{"formula": "hexagonal W2MoSe6", "sg": "P-6m2", "case": "biaxially strained by -1.5% in the (0001) plane", "xc": "SCAN", "hole eff. mass (directional harmonic avg.) [m₀]": 0.582}
{"formula": "tetragonal RuBi4Br2", "sg": "I4/m", "xc": "vdW-DF-cx", "remark": "doubtful: the cell's symmetry or starting geometry may have kept it from a lower structure", "hole eff. mass (directional harmonic avg.) [m₀]": 2.500}
{"formula": "triclinic FeTeCl7", "sg": "P1", "case": "8 GPa", "xc": "r2SCAN+D3(BJ)", "hole eff. mass (directional harmonic avg.) [m₀]": 1.500, "maximum atom-resolved spin moment [μ_B]": 3.803}
{"formula": "monoclinic Sn2PtS4Se2", "sg": "C2/m", "xc": "DFT (LDA)", "hole eff. mass (directional harmonic avg.) [m₀]": 0.445}
{"formula": "monoclinic GaAl2S3", "sg": "C2/m", "xc": "r2SCAN+D3(BJ)", "hole eff. mass (directional harmonic avg.) [m₀]": 1.317}
{"formula": "hexagonal CsBrCl2", "sg": "P63/mmc", "case": "biaxially strained by +3% in the (0001) plane", "xc": "GLLB-SC", "remark": "doubtful", "hole eff. mass (directional harmonic avg.) [m₀]": 2.859}
{"formula": "ilmenite-type MgGeO3", "sg": "R-3", "case": "-1% uniaxial strain along [0001]", "xc": "DFT-r2SCAN", "hole eff. mass (directional harmonic avg.) [m₀]": 2.110, "E_strained − E_unstrained [meV per atom]": 1.006, "σ_uniaxial (tensile > 0) [GPa]": -2.947}
{"formula": "ilmenite-type ZnSnO3", "case": "uniaxial strain ε = -1% along [0001]", "xc": "TASK", "hole eff. mass (directional harmonic avg.) [m₀]": 3.053}
{"formula": "trigonal Mg3Cd2ZnSe6", "sg": "P3m1", "xc": "GLLB-SC", "hole eff. mass (directional harmonic avg.) [m₀]": 0.509}
{"formula": "3R-MoSe2", "sg": "R3m", "xc": "LAK", "hole eff. mass (directional harmonic avg.) [m₀]": 0.946, "measured": "MoSe2 (P63/mmc): hole mass 0.6 m_e (monolayer, 80 K, micro-ARPES)"}
{"formula": "CsRbH2Cl4", "sg": "I422", "case": "at 1.5 GPa", "xc": "BEEF-vdW", "hole eff. mass (directional harmonic avg.) [m₀]": 1.465}
{"formula": "orthorhombic WGeO4", "sg": "Pnna", "xc": "DFT-PBEsol", "hole eff. mass (directional harmonic avg.) [m₀]": 2.571}
{"formula": "monoclinic C6H14N8NiO2", "sg": "P21/c", "case": "2 GPa", "xc": "r2SCAN+rVV10", "remark": "doubtful", "hole eff. mass (directional harmonic avg.) [m₀]": 4.042}
{"formula": "rhombohedral MgLa2TiO6", "sg": "R-3", "xc": "DFT-PBEsol", "hole eff. mass (directional harmonic avg.) [m₀]": 1.061}
{"formula": "Zn2GaAl3O8", "sg": "Cm", "case": "on the lattice of Zn2InAl3O8", "xc": "DFT-PBEsol", "remark": "doubtful", "hole eff. mass (directional harmonic avg.) [m₀]": 1.798}
{"formula": "TlNbOBr4", "sg": "C2", "xc": "r2SCAN+rVV10", "hole eff. mass (directional harmonic avg.) [m₀]": 0.596}
{"formula": "trigonal Sr3In3Ge2TaO14", "sg": "P321", "xc": "DFT (LDA)", "remark": "doubtful", "hole eff. mass (directional harmonic avg.) [m₀]": 4.195}
{"formula": "orthorhombic Cs4Sr2Cl4IBr3", "sg": "Amm2", "xc": "DFT-HSE06", "remark": "doubtful", "hole eff. mass (directional harmonic avg.) [m₀]": 2.317}
{"formula": "87R-SiC", "sg": "R3m", "case": "biaxially strained by +2.4% in the (0001) plane", "xc": "r2SCAN+D4", "remark": "doubtful: the result may have an error that comes from the set-up or the analysis", "hole eff. mass (directional harmonic avg.) [m₀]": 0.577, "measured": "unstrained SiC (phase not stated): hole mass 1 m_e (mean value)"}
{"formula": "orthorhombic MgLaLuO4", "sg": "Aem2", "xc": "DFT-PBEsol", "remark": "doubtful", "hole eff. mass (directional harmonic avg.) [m₀]": 1.828}
{"formula": "Ga3Se2S", "sg": "P3m1", "case": "+1.5% biaxial strain in the (0001) plane, other dimensions held", "xc": "MS2", "hole eff. mass (directional harmonic avg.) [m₀]": 0.456}
{"formula": "SrCaTi2N4", "sg": "P4mm", "xc": "DFT-r2SCAN", "hole eff. mass (directional harmonic avg.) [m₀]": 0.447}
{"formula": "Mg2PbH6", "sg": "P-31m", "xc": "GLLB-SC", "hole eff. mass (directional harmonic avg.) [m₀]": 0.490}
{"formula": "monoclinic C6H8As2", "sg": "P21/c", "xc": "HLE17", "hole eff. mass (directional harmonic avg.) [m₀]": 0.516}
{"formula": "rhombohedral Sc3InAlN5", "sg": "R3m", "case": "4 GPa", "xc": "rev-vdW-DF2", "hole eff. mass (directional harmonic avg.) [m₀]": 0.603}
{"formula": "triclinic C6H8B2O4", "sg": "P-1", "xc": "mTASK", "remark": "doubtful", "hole eff. mass (directional harmonic avg.) [m₀]": 1.956}
{"formula": "tetragonal Mg3BN3", "sg": "P4/mmm", "xc": "DFT (LDA)", "remark": "doubtful", "hole eff. mass (directional harmonic avg.) [m₀]": 0.750}
{"formula": "triclinic C8H12S4", "sg": "P-1", "xc": "r2SCAN+D3(BJ)", "hole eff. mass (directional harmonic avg.) [m₀]": 2.012}
{"formula": "triclinic C8H16N2O8S2", "sg": "P-1", "case": "4.5 GPa", "xc": "r2SCAN+D3(BJ)", "remark": "doubtful", "hole eff. mass (directional harmonic avg.) [m₀]": 5.839}
{"formula": "tetragonal BeCdGeO4", "sg": "I-4", "xc": "r2SCAN+D3(BJ)", "hole eff. mass (directional harmonic avg.) [m₀]": 1.863}
{"formula": "rhombohedral Ba4TiSn2RuO12", "sg": "R-3m", "xc": "DFT-r2SCAN", "hole eff. mass (directional harmonic avg.) [m₀]": 3.294, "maximum atom-resolved spin moment [μ_B]": 1.473}
{"formula": "orthorhombic HgCl2", "sg": "Cmc21", "case": "constrained to the HgBr2 lattice", "xc": "rev-vdW-DF2", "remark": "doubtful", "hole eff. mass (directional harmonic avg.) [m₀]": 1.635}